Zr4TiO10 (space group R-3m)
functional: r2SCAN
calculated E$_{gap}$: 2.48 eV
measured: Zr0.8Ti0.2O2 (alloy, tetragonal, P42/nmc): band gap 3.68 eV (film, photocurrent spectroscopy)